First-principles data

| crystal | symmetry | case | functional | remark | result | experiment |
|---|---|---|---|---|---|---|
| ordered Mg0.5Cd0.5Ag | Fm-3m | - | DFT-PBE | - | atomic volume 19 Å3/atom | volume 18.29 Å³/atom (diffraction) |
| Fe3Mn | R-3m | - | DFT (LDA) | - | atomic volume 10 Å3/atom | - |
| PtTaS4 | P2/m | lattice parameters set to TaPtSe4 values | rev-vdW-DF2 | - | DOS within ~0.2 eV of EF 0.540 states/eV per atom | - |
| gold | - | - | MS2 | - | elastic constant C44 36.57 GPa; Poisson's ratio (Voigt–Reuss–Hill average) 0.434; aggregate compressional wave velocity VP 3.304 km/s; S-wave velocity of the polycrystalline material 1.127 km/s; ΘD (elastic) 148.7 K | C44 42 GPa (fcc), Poisson's ratio 0.44 (annealed), longitudinal speed of sound 3.24 km/s (293 K, hard-drawn), transverse speed of sound 1220 m/s, or 1.22 km/s, Debye temperature 165 K (fcc, 0 K, calorimetric) |
| chalcopyrite copper aluminum diselenide | - | (001) biaxial strain, ε = -1.5% | DFT-PBEsol | - | a 5.478 Å; cell length c 11.24 Å; calculated density 4.892 g cm⁻³; average nearest-neighbour interatomic distance 2.388 Å; min. Cu–1NN distance 2.383 Å; largest Cu–ligand distance in the first coordination shell 2.383 Å | unstrained CuAlSe2 (chalcopyrite, I-42d): a = 5.61, c = 10.92 Å (298 K), density 4.7 g/cm³ |
| cubic strontium titanate | - | (001) biaxial strain, ε = +2.4% | DFT-PBEsol | - | lowest optical phonon frequency at Γ (imaginary shown as negative) -207.6 cm-1; one-third of the trace of the high-frequency dielectric tensor 6.361 | unstrained SrTiO3 (perovskite, Pm-3m): electronic permittivity 5.2 |
| indium bismuthide | Pm-3m | - | DFT (LDA) | - | DOS within ~0.2 eV of EF 0.574 states/eV per atom; avg. Fermi velocity vF 11.89 10⁵ m/s; total-energy difference E − E_P4/nmm 64.61 meV per atom | - |
| ordered In0.4Ga0.6As | R3m | (0001) biaxial strain, ε = -1% | GFN1-xTB (tight binding) | - | energy relative to the unstrained structure 1.571 meV per atom; mean in-plane stress σ∥ (positive = tensile) -1.032 GPa | - |
| NbV3S8 | C2/m | - | HSEsol | - | net magnetization 0.3 μB per atom | - |
| strontium zirconate | P4mm | - | DFT-PBE | - | atomic volume 15 Å3/atom | SrZrO3 (Pnma): volume 13.79 Å³/atom (diffraction) |
| TiMoS3Se | P3m1 | - | DFT (LDA) | doubtful | DOS within ~0.2 eV of EF 0.277 states/eV per atom | - |
| CuGaSSe | Pmm2 | - | PET-OMAD-S+D3(BJ) (machine-learned potential) | without LO-TO splitting | highest phonon wavenumber at q = 0 (without LO–TO splitting) 331 cm-1 | - |
| monoclinic indium monoselenide | - | under 1.5 GPa pressure | PBEsol+D3 | doubtful; without LO-TO splitting | highest phonon wavenumber at q = 0 (without LO–TO splitting) 224 cm-1 | InSe (γ (3R), R3m) at ambient pressure: highest zone-centre phonon 225 cm⁻¹ (single crystal, A1 nonpolar mode, Raman scattering) |
| HTaO3 | R-3 | - | SevenNet-l3i5 (machine-learned potential) | - | enthalpy of formation -1.8 eV atom⁻¹ | - |
| thortveitite-type indium germanate | - | under 3 GPa pressure | DFT-PBE | - | a 6.701 Å; b lattice parameter 8.890 Å; cell length c 4.990 Å; calculated density 5.561 g cm⁻³; average nearest-neighbour interatomic distance 1.839 Å; min. Ge–1NN distance 1.755 Å | In2Ge2O7 (C2/m): a = 6.647, b = 8.773, c = 4.918 Å (300 K, X-ray diffraction, on the paper's own axes) |
| layered lithium niobite | - | under 1.5 GPa pressure | DFT-PBE | - | hole effective mass (harmonic mean over directions) 0.628 m_0 | - |